Experiment gives NiC2N2H4S4 (P21/c) a volume of 14.81 Å³/atom (100 K, diffraction).
Task: estimate the r2SCAN+rVV10 result for NiC$_2$N$_2$H$_4$S$_4$ (space group No. 14).
Answer: volume 14.1 Å3/atom

Q: What does r²SCAN give for F1 Mg1 Nb1 O3 (space group No. 12)?
A: The volume is 13.2 Å3/atom.

When CeB4 (P4/mbm) is measured, the volume is 10.64 Å³/atom (diffraction).
Task: estimate the r²SCAN result for CeB4 (space group P4/mbm).
Answer: volume 10.5 Å3/atom

Task: estimate the r2SCAN+rVV10 result for Al1 Ge1 Na1 Se3 (space group No. 11).
Answer: volume 22.9 Å3/atom

When B6 Ni20 Zn3 (Fm-3m) is measured, the volume is 10.14 Å³/atom (diffraction).
Q: What does r²SCAN give for B6 Ni20 Zn3 (space group No. 225)?
A: The volume is 9.7 Å3/atom.

Task: estimate the r²SCAN result for Ge4 Ir3 (space group No. 62).
Answer: volume 15.9 Å3/atom

Q: What does r²SCAN give for Ag1 In12 Sr2 (space group No. 125)?
A: The volume is 27.6 Å3/atom.

Task: estimate the r2SCAN+rVV10 result for I1 In2 Li1 S3 (space group No. 8).
Answer: volume 26.8 Å3/atom

Q: What does r²SCAN give for Ag4 Au1 Sn1 (space group No. 38)?
A: The volume is 18.5 Å3/atom.

Q: What does r²SCAN give for Ag1 Pd2 Tl1 (space group No. 123)?
A: The volume is 17.2 Å3/atom.

Q: What does r2SCAN+rVV10 give for F10 I6 Rb6 Sn5 (space group No. 12)?
A: The volume is 28.4 Å3/atom.

Q: What does r²SCAN give for Sr2BiTiO6 (space group R-3)?
A: The volume is 13.7 Å3/atom.

Q: What does r2SCAN+U give for Na1 O5 U1 V1 (space group No. 15)?
A: The volume is 14.8 Å3/atom.

Q: What does r2SCAN+rVV10 give for Cd(SH)I (space group Pmn21)?
A: The volume is 23.5 Å3/atom.

Task: estimate the r2SCAN+U result for Ca1 Cs2 O7 U2 (space group No. 139).
Answer: volume 18.6 Å3/atom

Task: estimate the r2SCAN+rVV10 result for Sc2SbTe (space group P4/mmm).
Answer: volume 25.1 Å3/atom

Q: What does r²SCAN give for SrCa3Au4 (space group P4/mmm)?
A: The volume is 24.5 Å3/atom.

Task: estimate the r²SCAN result for Au4 Ge1 Sr2 Zn3 (space group No. 115).
Answer: volume 21.3 Å3/atom

Task: estimate the r²SCAN result for B2 Fe7 Zr3 (space group No. 166).
Answer: volume 12.9 Å3/atom

Q: What does r²SCAN give for Cu3 Ga4 Se8 (space group No. 81)?
A: The volume is 22.6 Å3/atom.

Q: What does r2SCAN+rVV10 give for Bi2 Ca3 Pt1 Sn3 (space group No. 189)?
A: The volume is 27.4 Å3/atom.

Q: What does r²SCAN give for Cu4 Ge2 Sc3 Si2 (space group No. 71)?
A: The volume is 15.4 Å3/atom.

Task: estimate the r2SCAN+U result for Ga1 Ge1 Ni2 O6 (space group No. 146).
Answer: volume 9.5 Å3/atom

Task: estimate the r²SCAN result for Ac1 Hf1 Ir1 O6 (space group No. 149).
Answer: volume 14.8 Å3/atom

Task: estimate the r2SCAN+U+rVV10 result for Cl3 Cu1 I1 Rb2 (space group No. 41).
Answer: volume 30.6 Å3/atom

Measurements on Sr5V3O12Cl (P63/m) find a volume of 15.70 Å³/atom (diffraction).
Q: What does r²SCAN give for Sr5V3O12Cl (space group P63/m)?
A: The volume is 15.7 Å3/atom.

Q: What does r2SCAN+rVV10 give for Cu3 P5 Sr6 (space group No. 105)?
A: The volume is 28.9 Å3/atom.

Q: What does r²SCAN give for Pt3 Ti2 Zn2 (space group No. 166)?
A: The volume is 16.1 Å3/atom.

Q: What does r²SCAN give for Ge1 La2 Pt1 (space group No. 11)?
A: The volume is 26.8 Å3/atom.

Task: estimate the r²SCAN result for Fe2 S1 Te3 (space group No. 6).
Answer: volume 23.4 Å3/atom

Task: estimate the r2SCAN+U result for F3 O3 V2 (space group No. 1).
Answer: volume 12.4 Å3/atom

Task: estimate the r²SCAN result for La5Co3 (space group P-1).
Answer: volume 26.6 Å3/atom